AM05 gives 413 MAX phase AlTi₄N₃ an elastic tensor component C33 of 388 GPa, an elastic tensor component C44 of 170 GPa and an elastic tensor component C66 of 163 GPa. r2SCAN+D4 predicts that A15 V3Si in Pm-3n has an elastic tensor component C33 of 343 GPa, an elastic tensor component C44 of 81.4 GPa and an elastic tensor component C66 of 81.4 GPa. Experimentally, it has a C44 of 80.99 GPa (A15, single crystal, 298 K). rVV10 predicts that KTaO₃ in #221 has an elastic tensor component C33 of 419 GPa, an elastic tensor component C44 of 96.5 GPa and an elastic tensor component C66 of 96.5 GPa. Measurements on it find a C44 of 109 GPa (cubic, single crystal, 298 K). AM05 predicts that zinc-blende GaAs in F-43m has an elastic tensor component C33 of 108 GPa, an elastic tensor component C44 of 55.8 GPa and an elastic tensor component C66 of 55.8 GPa. In experiments on it, the C44 is 59.8 GPa (300 K). SCAN predicts that chalcopyrite AgGaS₂ has an elastic tensor component C33 of 80.1 GPa, an elastic tensor component C44 of 24.1 GPa and an elastic tensor component C66 of 34.3 GPa. In experiments on AgGaS2 (I-42d), the C33 is 75.8 GPa (chalcopyrite, Brillouin scattering), the C44 is 24.9 GPa (average of published measurements) and the C66 is 30.8 GPa (tetragonal, single crystal, 298 K). BLYP gives chalcopyrite CdSnAs₂ in #122 an elastic tensor component C33 of 57.3 GPa, an elastic tensor component C44 of 28.8 GPa and an elastic tensor component C66 of 27.8 GPa. optB86b-vdW predicts that vuorelainenite (MnV₂O₄) has an elastic tensor component C33 of 226 GPa, an elastic tensor component C44 of 44.1 GPa and an elastic tensor component C66 of 44.1 GPa. PBEsol gives Ti5Si3 in P63/mcm an elastic tensor component C33 of 284 GPa, an elastic tensor component C44 of 99.3 GPa and an elastic tensor component C66 of 89.5 GPa. In the lab, it shows a C33 of 268 GPa (hexagonal Ti5Si3, 298 K), a C44 of 93 GPa (hexagonal Ti5Si3, 298 K) and a C66 of 89.3 GPa (single crystal, rectangular parallelepiped resonance). HSE06+D3 predicts that BaMnF₄ in #36 has an elastic tensor component C33 of 71.6 GPa, an elastic tensor component C44 of 20.5 GPa and an elastic tensor component C66 of 23.3 GPa. vdW-DF3-opt2 gives TiBe₁₂ in #139 an elastic tensor component C33 of 304 GPa, an elastic tensor component C44 of 127 GPa and an elastic tensor component C66 of 117 GPa. BLYP predicts that monazite CePO₄ has an elastic tensor component C33 of 132 GPa, an elastic tensor component C44 of 45.0 GPa and an elastic tensor component C66 of 41.6 GPa. AM05 gives rutile SnO₂ an elastic tensor component C33 of 403 GPa, an elastic tensor component C44 of 90.0 GPa and an elastic tensor component C66 of 189 GPa. When it is measured, the C33 is 449.6 GPa (single crystal), the C44 is 103.1 GPa (cassiterite (rutile structure), 298 K) and the C66 is 207.4 GPa (cassiterite (rutile structure), 298 K). optB88-vdW predicts that C15 NbCr₂ has an elastic tensor component C33 of 289 GPa, an elastic tensor component C44 of 57.9 GPa and an elastic tensor component C66 of 57.9 GPa. PBE predicts that yttrium iron garnet (Y₃Fe₅O₁₂) has an elastic tensor component C33 of 232 GPa, an elastic tensor component C44 of 66.2 GPa and an elastic tensor component C66 of 66.2 GPa. In experiments on it, the C44 is 76.6 GPa (garnet, 298 K). r2SCAN+D3 predicts that antiferroelectric orthorhombic PbHfO₃ has an elastic tensor component C33 of 268 GPa, an elastic tensor component C44 of 78.7 GPa and an elastic tensor component C66 of 88.0 GPa. B3LYP gives cubic BAs in #216 an elastic tensor component C33 of 280 GPa, an elastic tensor component C44 of 152 GPa and an elastic tensor component C66 of 152 GPa. In experiments on it, the C44 is 149 GPa (cubic, single crystal, 298 K). vdW-DF2 predicts that Ta₄AlC₃ MAX phase has an elastic tensor component C33 of 369 GPa, an elastic tensor component C44 of 108 GPa and an elastic tensor component C66 of 139 GPa. revPBE predicts that RbCaF₃ in #221 has an elastic tensor component C33 of 83.2 GPa, an elastic tensor component C44 of 19.7 GPa and an elastic tensor component C66 of 19.7 GPa. revPBE predicts that alpha-Dy has an elastic tensor component C33 of 80.4 GPa, an elastic tensor component C44 of 25.4 GPa and an elastic tensor component C66 of 25.8 GPa. Experimentally, it has a C33 of 78.6 GPa (295 K, measured values compiled by Hearmon), a C44 of 24 GPa (α, hcp, 300 K) and a C66 of 26.4 GPa (hexagonal, single crystal, 4.2 K). revPBE predicts that body-centered tetragonal In has an elastic tensor component C33 of 35.2 GPa, an elastic tensor component C44 of 5.1 GPa and an elastic tensor component C66 of 2.8 GPa. When it is measured, the C33 is 44.9 GPa (tetragonal, single crystal), the C44 is 6.46 GPa (single crystal) and the C66 is 12.2 GPa (single crystal, 293 K). vdW-DF-cx predicts that NbIr in #123 has an elastic tensor component C33 of 471 GPa, an elastic tensor component C44 of 145 GPa and an elastic tensor component C66 of 51.3 GPa. revTPSS predicts that γ-CuI in F-43m has an elastic tensor component C33 of 54.4 GPa, an elastic tensor component C44 of 21.1 GPa and an elastic tensor component C66 of 21.1 GPa. In experiments on it, the C44 is 18.2 GPa (sphalerite). revPBE predicts that antifluorite Na2S in Fm-3m has an elastic tensor component C33 of 50.2 GPa, an elastic tensor component C44 of 16.1 GPa and an elastic tensor component C66 of 16.1 GPa. In experiments on it, the C44 is 21.3 GPa (antifluorite). PBEsol predicts that YbAgGe in #189 has an elastic tensor component C33 of 110 GPa, an elastic tensor component C44 of 56.3 GPa and an elastic tensor component C66 of 34.9 GPa. Experimentally, it has a C33 of 39.7 GPa (ZrNiAl type, single crystal, 4.2 K, ultrasonic phase comparison), a C44 of 34.4 GPa (ZrNiAl type, single crystal, 4.2 K, ultrasonic phase comparison) and a C66 of 25 GPa (ZrNiAl type, single crystal, 4.2 K, ultrasonic phase comparison).